SnGeO4 [Pmn21, no. 31], (100)-oriented surface, 9.3 Å thick film by SCAN -> theoretical band gap 0.73 eV
NbFeSb [F-43m, no. 216], (110)-oriented surface, 4.2 Å thick film by DFT (r2SCAN) (remark: doubtful: the gap is so narrow that the bands may be crossed or inverted) -> theoretical band gap 0.06 eV; vs measured: bulk NbFeSb (F-43m): band gap 0.51 eV (at an unstated temperature, from high-temperature transport measurements)
matlockite-type BaFCl, (100)-oriented surface, 8.7 Å thick film by DFT (r2SCAN) -> theoretical band gap 5.89 eV
TiSi2O6 [C2] by WC -> theoretical band gap 4.40 eV
ScInGeSiO7 [P1, no. 1] by GW (G₀W₀@PBE) -> theoretical band gap 5.31 eV
zincblende GaSb by DFT (PBEsol) -> theoretical band gap 0.00 eV; vs measured: band gap 0.68 eV (sphalerite, 298 K)
LiBiO3 [R-3c, no. 167] by HSE06@PBE -> theoretical band gap 1.49 eV; vs measured: LiBiO3 (Pccn): optical gap 1.7 eV (diffuse reflectance)
TiCoNi2Al2 [P3m1], (11-20) surface, 4.1 Å film by vdW-DF2 -> theoretical band gap 0.00 eV
Fe2Co, (010) film, about 8 Å thick ({110} on the underlying cubic axes), with Al for the outermost Fe by DFT (PBEsol) -> theoretical band gap 0.00 eV
SrPbHfTiO6 [I-4, no. 82] by hybrid DFT (HSE06) -> theoretical band gap 3.81 eV
BN [P-6m2, no. 187] by hybrid DFT (HSE06) -> theoretical band gap 5.65 eV; vs measured: optical gap 6.04 eV (deep-UV cryogenic micro-photoluminescence of the exciton)
vacancy-ordered double perovskite Cs2TeCl6 by hybrid DFT (HSE06) -> theoretical band gap 3.51 eV; vs measured: optical gap 2.51 eV (powder, optical absorption edge)
AlSb [F-43m, no. 216], (110)-oriented surface, 8.8 Å thick film by DFT (PBEsol) -> theoretical band gap 0.75 eV; vs measured: bulk AlSb (F-43m): band gap 1.68 eV (27 K)
Ge2SeTe [P21/m, no. 11] by revTPSS -> theoretical band gap 0.17 eV
PdSbTe [P213, no. 198] by DFT (PBEsol) -> theoretical band gap 0.00 eV; vs measured: PdSbTe (cobaltite type): band gap 0 eV (a metal, no gap)
AlGaTeSe [Pm] by HSEsol -> theoretical band gap 1.17 eV
Ga10AlSbP12 [P1] by DFT (PBEsol) -> theoretical band gap 0.26 eV
Sb4SeSTe4 [Pm, no. 6] by HSEsol -> theoretical band gap 0.57 eV
CO2 [P3121, no. 152], (0001)-oriented surface, 7.7 Å thick film by PBE0@PBE -> theoretical band gap 8.43 eV
In2GaAsP2 [Cc], (010) surface, 12.3 Å film by HSEsol -> theoretical band gap 1.68 eV
cubic CdS [F-43m, no. 216], (110)-oriented surface, 14.4 Å thick film by HSE06@PBE -> theoretical band gap 2.33 eV; vs measured: bulk CdS (β, zincblende, F-43m): band gap 2.5 eV
KNaAlGaTe4 [I222, no. 23] by GW (G₀W₀@PBE) -> theoretical band gap 1.73 eV
Si4C2SnGe [Pm, no. 6] by hybrid DFT (HSE06) -> theoretical band gap 0.80 eV
BeZn3S3Se [Cm, no. 8] by DFT (PBE) -> theoretical band gap 2.03 eV